With r2SCAN+U, we obtain for Li5CoFe2O8 (space group C2, #5) a volume of 8.5 Å³ per atom.

Calculations on Pd7Pt6Cu19 (space group Fm-3m, #225) with DFT (r2SCAN) yield a shear modulus of 48.7 GPa and a Young's modulus of 135 GPa.

With DFT (r2SCAN), we obtain for TaBeB (space group P-6m2, #187) (plane: (0 0 1), along: 1 -1 0) an ideal shear strength of 48.1 GPa and a shear strain at the peak stress of 24 %.

Calculations on BaMg2Sn (space group P4/nmm, #129) with DFT (r2SCAN) yield a theoretical band gap of 0.00 eV.

With r2SCAN+rVV10, we obtain for InGa3S6 (space group P-31m) a volume of 21.6 Å³ per atom.

With r2SCAN+rVV10, we obtain for Ce2Co3P2N2 (space group Cmcm) a formation energy of -1.04 eV per atom.

Calculations on InGeO (space group P2/m) with DFT (r2SCAN) yield a formation energy of -0.94 eV per atom.

Calculations on Zr8CoPd6Au2Pb8 (space group P-42m, #111) with DFT-PBEsol yield a density of 10.78 g/cm³, an energy above competing phases of 100 meV/atom and a states at Fermi level of 0.38 per eV per atom.

With hybrid DFT (HSE06), we obtain for Sr2GaRuO6 (space group Pm-3m, #221) a largest atomic moment of 1.53 μB, a magnetisation of 0.15 T and a lead of parallel spins over the best other order of -81 meV per magnetic atom.

With DFT (r2SCAN), we obtain for the (101) surface plane of Pd14InTe (space group P4/mmm, #123) a surface energy of 1.31 J/m².

With r2SCAN+rVV10, we obtain for NiAlSb (space group P4/nmm, #129) a formation energy of -0.21 eV per atom.

Calculations on Nd2Cu2O5 (space group Pbam) with r2SCAN linear response, Monte Carlo yield a Néel temperature by linear response of 253 K.

With r2SCAN+U, we obtain for MgPdV2O6 (space group C2/m, #12) a volume of 12.3 Å³ per atom.

Calculations on Hf3TiC4 (space group Pm-3m, #221) with DFT (r2SCAN) yield a logarithmic mean energy of the phonons that couple in r2SCAN of 35.9 meV and a product of λ and the phonons' mean square energy in r2SCAN of 491 meV².

With DFT (r2SCAN), we obtain for pseudowollastonite-type BaGeO3 (space group C2/c, #15) a volume of 18.3 Å³ per atom.

With hybrid DFT (HSE06), we obtain for GeWO4 (space group C2/m) a Young's modulus in HSE06 of 378 GPa, a shear modulus in HSE06 of 148 GPa and a bulk modulus of 286 GPa.

Calculations on SrInRhO4 (space group P21/c, #14) with DFT (r2SCAN) yield a formation energy of -1.90 eV per atom.

With DFT (r2SCAN), we obtain for cubic K2SiH6 an energy to give off H2 of 0.55 eV per molecule and a mass that the first step gives off as H2 of 3.59 %.

With DFT (r2SCAN), we obtain for Cs4Ag2VPS8 (space group P1, #1) a volume of 31.9 Å³ per atom.

With DFT (r2SCAN), we obtain for L12 Mn3Ge (space group Pm-3m, #221) a lead of the lowest order, collinear or not, over parallel spins of 239 meV per magnetic atom.

With r2SCAN+rVV10, we obtain for Au4MoTe4 (space group P-1, #2) a volume of 23.9 Å³ per atom.

With DFT (r2SCAN), we obtain for CaYMnZrO6 (space group Cc, #9) a bulk modulus of 162 GPa.

Calculations on Mg5Fe3H20 (space group I-4m2) with DFT (r2SCAN) yield a magnetic moment of 0.00 μB per atom.

With DFT (r2SCAN), we obtain for CaAl2HfO6 (space group Pbcn, #60) a theoretical band gap of 5.41 eV.

When TaF5 (C2/m) is measured, the volume is 14.23 Å³/atom (diffraction). With DFT (r2SCAN), we obtain for TaF5 (space group I4/m, #87) (spin-unpolarized) a volume of 14.1 Å³ per atom.

With DFT (r2SCAN), we obtain for Cr2Si (space group P-3m1, #164) a density of 6.10 g/cm³, an energy above competing phases of 86 meV/atom, a cohesive energy of 3.99 eV/atom and a states at Fermi level of 0.47 per eV per atom.

Calculations on HgSn2As2 (space group P-3m1, #164) with r2SCAN+rVV10 yield a volume of 29.4 Å³ per atom.

With hybrid DFT (HSE06), we obtain for Na2BeB2O5 (space group P21, #4) a theoretical band gap of 5.29 eV.

Calculations on AgSbTe3 (space group C2/m) with r2SCAN+rVV10 yield a volume of 30.7 Å³ per atom.

Calculations on ReFeNi2 (space group Pmma) with DFT (r2SCAN) yield a density of 12.62 g/cm³, an energy above competing phases of 140 meV/atom, a cohesive energy of 5.36 eV/atom and a states at Fermi level of 0.80 per eV per atom.

With hybrid DFT (HSE06), we obtain for Zn2GeSe4 (space group I-4) a theoretical least direct gap of 2.04 eV, a density of 5.09 g/cm³ and an energy above competing phases of 28 meV/atom.

With DFT (r2SCAN), we obtain for Mg2Ti3O8 (space group P63mc, #186) a density of 3.76 g/cm³, an energy above competing phases of 48 meV/atom and a cohesive energy of 6.31 eV/atom.